We ran r2SCAN on YbNiSn [Pnma] and found that its volume is 20.0 Å³ per atom. Measurements on it find a volume of 19.56 Å³/atom (diffraction).

We ran r²SCAN+rVV10 on Mg$_8$O$_9$H$_2$ [P-1] and found that its volume is 8.8 Å³ per atom.